Simulation summary

At the r2SCAN level, MgSnSeTe (P-6m2) (at 1.5 GPa) shows a density of states within about 0.2 eV of the Fermi level of 0.502 states/eV per atom.

At the PBE+D3(BJ) level, W2Sn2S7Se (Pm) shows an energy of formation of -0.4 eV per atom.

According to revPBE, AuAgIn₂Sn₆ (#5) has a calculated band gap of 0.0 eV.

According to PBE, K₂NiF₄ (#139) (applied [100]–[001] shear of +3%) has a mean distance to the nearest neighbour of 2.212 Å, a shortest distance from Ni to its first shell of neighbours of 2.024 Å and a longest distance from Ni to its first shell of neighbours of 2.033 Å.

At the r2SCAN level, IrSn₄ (#68) (-0.75% (001) biaxial strain) shows a longest distance from Ir to its first shell of neighbours of 2.763 Å and a strain normal to the (001) plane of 0.607 %.

According to PBE, Ga3Al3N5P (P3m1) has a volume of 12 Å³ per atom.

At the PBE level, In₃GaP₄ (#215) ([110] axis strained by -3%, remaining dimensions unchanged) shows a mean distance to the nearest neighbour of 2.447 Å, a shortest distance from P to its first shell of neighbours of 2.385 Å and a longest distance from P to its first shell of neighbours of 2.553 Å.

According to optB86b-vdW, WTaS₄ (#187) has a density of states within about 0.2 eV of the Fermi level of 0.391 states/eV per atom.

According to PBEsol, Rb2CaH4 (I4/mmm) (-1% biaxial strain in the (110) plane) has a lowest optical phonon at the zone centre (negative if imaginary) of 57.74 cm⁻¹.

According to SevenNet-0 (machine-learned potential), Li₂CuO₂ (#12) has a volume of 11 Å³ per atom. Experimentally, Li2CuO2 (Immm) has a volume of 9.85 Å³/atom (diffraction).

At the PET-MAD-S 1.6 (machine-learned potential) level, Bi₂O₃ (#43) (biaxially strained by +2% in the (010) plane, cell otherwise fixed) shows an energy relative to the unstrained cell of 3.266 meV/atom and a mean in-plane stress, positive in tension of 1.460 GPa.

At the r2SCAN level, Sn4Hg2Se3Te3 (P2/m) (at 4 GPa) shows a volume of 27 Å³ per atom.

At the LDA level, PtSb (Fm-3m) (remark: doubtful: it includes the strain energy of another functional's geometry) shows an energy relative to the P63/mmc structure of 168.8 meV/atom.

According to r2SCAN, MnCoNi₂ (#47) (biaxially strained by -2.4% in the (001) plane, cell otherwise fixed) (remark: not the ground state) has a net moment of 1.7 μB per atom.

According to PBE, Pt₈Ge₃Si₅ (#6) (uniaxially strained by +2% along [100]) has a density of states within about 0.4 eV of the Fermi level of 0.286 states/eV per atom, an energy relative to the unstrained cell of 3.035 meV/atom and a uniaxial stress, positive in tension of 2.542 GPa.

At the PBE+D3(BJ) level, ZrMoS₄ (#187) (-1.6% (0001) biaxial strain) shows a lowest optical phonon at the zone centre (negative if imaginary) of 26.32 cm⁻¹.

According to r²SCAN+rVV10, SnZnO₂ (#99) has a volume of 17 Å³ per atom.

According to PBEsol, Hg5S4Se (R3m) has a density of 7.675 g/cm³, a mean distance to the nearest neighbour of 2.557 Å, a lattice constant a of 4.197 Å, a lattice constant c of 51.49 Å and a mean distance from the Hg site to its 4 nearest neighbours of 2.572 Å.

According to r2SCAN, Ag₂Se (#225) (+1.2% (001) biaxial strain) has a calculated band gap of 0.0 eV. As measured, unstrained Ag2Se (P212121) has a band gap of 0.08 eV (293 K).

According to PET-MAD-S 1.6+D3(BJ) (machine-learned potential), 8H-SiC (P63mc) has a volume of 10 Å³ per atom. In the lab, it shows a volume of 10.34 Å³/atom (8-layer polytype, diffraction).

According to r2SCAN, TaAs (#109) has an energy of formation of -0.6 eV per atom.

At the PBEsol level, Zn₆SeTe₅ (#156) shows a lattice constant a of 4.235 Å, a lattice constant c of 20.89 Å, a density of 5.679 g/cm³, a mean distance to the nearest neighbour of 2.579 Å, a shortest distance from Te to its first shell of neighbours of 2.611 Å and a longest distance from Te to its first shell of neighbours of 2.637 Å.

According to SCC-DFTB (tight binding), BC8 Si has a volume of 19 Å³ per atom. In experiments on it, the volume is 18.26 Å³/atom (diffraction).

At the LDA level, EuGe₂ (#191) (biaxially strained by +3% in the (0001) plane, cell otherwise fixed) shows a net moment of 2.3 μB per atom.

According to PBE, GaAlPSb (#25) (applied [010]–[001] shear of +2.25%) has a calculated smallest direct gap of 0.425 eV.

According to PBE, Mg7Mn (Fm-3m) (remark: not the ground state) has a density of 2.178 g/cm³, a mean distance to the nearest neighbour of 3.119 Å, a lattice constant a of 8.821 Å and a mean distance from the Mn site to its 12 nearest neighbours of 3.119 Å.

According to PET-OMat-S (machine-learned potential), Fe5Co3Pt2 (P4/mmm) has an energy of formation of -0.1 eV per atom.

According to PET-OMat-S (machine-learned potential), NbTiSi₂ (#47) has a volume of 15 Å³ per atom.

At the MACE-MPA-0 (machine-learned potential) level, AlTaO₄ (#65) shows a volume of 11 Å³ per atom. In the lab, AlTaO4 (C2/m) shows a volume of 11.73 Å³/atom (diffraction).

At the PBE+U level, Au4OS (P-43m) shows a mean electron mass of 0.45 electron masses.

According to PET-OMAD-S (machine-learned potential), CdPbSSe (#160) (biaxially strained by +1.5% in the (112̄0) plane, cell otherwise fixed) has an energy relative to the unstrained cell of 4.504 meV/atom and a mean in-plane stress, positive in tension of 1.930 GPa.

At the SevenNet-l3i5 (machine-learned potential) level, HfTiV2N4 (P2/m) shows an energy of formation of -1.4 eV per atom.